LiCaGaAs<sub>2</sub> (P3m1) / r2SCAN / atomic volume: 21.3 Å3/atom
h-scandium nitride (P6<sub>3</sub>/mmc) / HSE06 / calculated electronic band gap: 1.45 eV [observed: ScN (Fm-3m): band gap 0.9 eV]
SbVSe4 (P-6m2) / PBE+D3(BJ) / DOS within ~0.2 eV of E<sub>F</sub>: 0.424 states/eV per atom / electron spin polarization in an energy window around E<sub>F</sub>: -22.97 % / highest spin moment of any atom: 0.981 Bohr magnetons
MoWTe4 (P-6m2), at 3 GPa / PBE / calculated minimum vertical band gap: 0.787 eV
lime (calcium oxide) / SevenNet-l3i5 (machine-learned potential) / atomic volume: 14.2 Å3/atom [observed: volume 13.92 Å³/atom (298 K, diffraction)]
pyrochlore cadmium pyrotantalate, +6.75% shear deformation between [001] and [110] / PET-OMat-S+D3(BJ) (machine-learned potential) / E<sub>strained</sub> − E<sub>unstrained</sub>: 17.22 meV per atom / shear stress τ: 6.278 GPa
Ti3Nb3Al2C4 (P-3m1), +3% biaxial strain in the (0001) plane / MACE-MPA-0 (machine-learned potential) / E<sub>strained</sub> − E<sub>unstrained</sub>: 28.77 meV per atom / average in-plane stress (tensile positive): 11.03 GPa
K<sub>2</sub>PtC<sub>2</sub> (P-3m1), ε_[11-20] = +3%, uniaxial / r2SCAN (remark: doubtful) / electron effective mass m*: 0.26 m0
orthorhombic La-123 / PBEsol / atomic volume: 13.5 Å3/atom
Mg<sub>3</sub>O<sub>2</sub>Se (P-3m1), lattice parameters set to Mg<sub>3</sub>O<sub>2</sub>S values / WC / DOS within ~0.2 eV of E<sub>F</sub>: 0.065 states/eV per atom
Ga<sub>2</sub>AlP<sub>2</sub>As (P3m1), P = 2 GPa / GFN1-xTB (tight binding) / atomic volume: 21.7 Å3/atom
rhombohedral double perovskite Ba<sub>2</sub>BiTaO<sub>6</sub>, -1.6% equibiaxial strain in (0001) / PBEsol / unit-cell edge length a: 5.975 Å / unit-cell edge length c: 14.86 Å / density ρ: 8.248 g/cm³ / average nearest-neighbour interatomic distance: 2.150 Å / shortest Bi–neighbor distance in the first coordination shell: 2.318 Å / maximum first-shell Bi–neighbour separation r<sub>max</sub>: 2.318 Å
ordered Si<sub>0.125</sub>Ge<sub>0.875</sub> (P3m1) / Tersoff (force field) (remark: without LO-TO splitting) / highest Γ-point phonon frequency: 424 cm⁻¹
ordered Si<sub>0.5</sub>Sn<sub>0.5</sub> (I-4m2) / r2SCAN / atomic volume: 21.6 Å3/atom
KI (potassium iodide) (Fm-3m), P = 3 GPa / r2SCAN / unit-cell edge length a: 6.723 Å / density ρ: 3.629 g/cm³ / average nearest-neighbour interatomic distance: 3.361 Å / shortest K–neighbor distance in the first coordination shell: 3.361 Å / maximum first-shell K–neighbour separation r<sub>max</sub>: 3.361 Å / ΔV/V: -14.92 % [observed: KI (Fm-3m) at ambient pressure: a = 7.07 Å; KI (cubic, Fm-3m) at ambient pressure: density 3.13 g/cm³ (specific gravity)]
K<sub>2</sub>TeBr<sub>6</sub> (potassium hexabromotellurate) (Fm-3m), P = 2 GPa / HSE06 / calculated electronic band gap: 2.34 eV [observed: K2TeBr6 (P21/c) at ambient pressure: optical gap 2.17 eV (optical)]
orthorhombic indium monosulfide, +1.5% shear deformation between [100] and [001] / LDA / E<sub>strained</sub> − E<sub>unstrained</sub>: 0.203 meV per atom / shear stress τ: 0.191 GPa
MnCoSb<sub>4</sub> (P2/m), +2% [100] uniaxial strain, lateral dimensions fixed / MACE-MPA-0 (machine-learned potential) / E<sub>strained</sub> − E<sub>unstrained</sub>: 3.297 meV per atom / longitudinal stress in uniaxial tension (+) or compression (−): 2.429 GPa
chalcopyrite copper gallium diselenide, +1.2% equibiaxial strain in (001) / PBEsol / atomic volume: 21.9 Å3/atom [observed: unstrained CuGaSe2 (I-42d): volume 21.76 Å³/atom (293 K, diffraction)]
LiAuGa<sub>2</sub> (Fm-3m) / r2SCAN / bulk modulus B: 81 GPa
ordered In<sub>0.25</sub>Ga<sub>0.75</sub>Te<sub>0.375</sub>Se<sub>0.625</sub> (P3m1), +1.2% shear deformation between [1-100] and [0001] / r2SCAN+D3(BJ) / average nearest-neighbour interatomic distance: 2.531 Å / shortest In–neighbor distance in the first coordination shell: 2.625 Å / maximum first-shell In–neighbour separation r<sub>max</sub>: 2.781 Å
ordered Ti<sub>1.5</sub>Zr<sub>0.5</sub>NbN<sub>3</sub> (P3m1) / r2SCAN / density ρ: 6.744 g/cm³ / average nearest-neighbour interatomic distance: 2.156 Å / unit-cell edge length a: 3.074 Å / unit-cell edge length c: 15.18 Å / mean Ti-site bond distance (CN = 6): 2.137 Å
Fe<sub>2</sub>PtNi<sub>9</sub> (P4/mmm), ε_[100] = +2%, uniaxial / LDA / net magnetization: 0.95 μ_B/atom
B1 cadmium sulfide / TPSS / atomic volume: 20.6 Å3/atom [observed: CdS (F-43m): volume 24.81 Å³/atom (diffraction)]
defect chalcopyrite CdGa2Te4 (I-4), -0.75% uniaxial strain along [001] / PBEsol / E<sub>strained</sub> − E<sub>unstrained</sub>: 0.152 meV per atom / longitudinal stress in uniaxial tension (+) or compression (−): -0.188 GPa
ordered GaP<sub>0.25</sub>As<sub>0.75</sub> (Amm2), -3% equibiaxial strain in (001) / PBE0@PBE / calculated minimum vertical band gap: 2.387 eV [observed: GaP0.25As0.75 (alloy, F-43m): band gap 1.72 eV (film, photoluminescence)]
Li<sub>5</sub>AgO<sub>2</sub>S (P4/mmm) / PBE / direction-averaged hole mass m<sub>h</sub> (harmonic mean): 1.150 m0
AlB<sub>3</sub>N<sub>4</sub> (Imm2), P = 6 GPa / GFN1-xTB (tight binding) / atomic volume: 9.2 Å3/atom
CdZn<sub>2</sub>Te<sub>3</sub> (C222<sub>1</sub>), +1.5% equibiaxial strain in (100) / r2SCAN / direction-averaged hole mass m<sub>h</sub> (harmonic mean): 0.235 m0 / E<sub>strained</sub> − E<sub>unstrained</sub>: 2.186 meV per atom / average in-plane stress (tensile positive): 0.797 GPa
layered hexagonal AlN (P63/mmc), at 10 GPa / GW (G0W0@PBE) / calculated electronic band gap: 5.11 eV [observed: AlN (wurtzite, P63mc) at ambient pressure: band gap 6.28 eV (300 K)]
Mg<sub>2</sub>TiSiO<sub>6</sub> (R3) / LDA (VWN) / calculated minimum vertical band gap: 3.366 eV
ordered AlSe<sub>0.5</sub>S<sub>0.5</sub> (P-6m2) / PBE+D3 / electron effective mass m*: 0.50 m0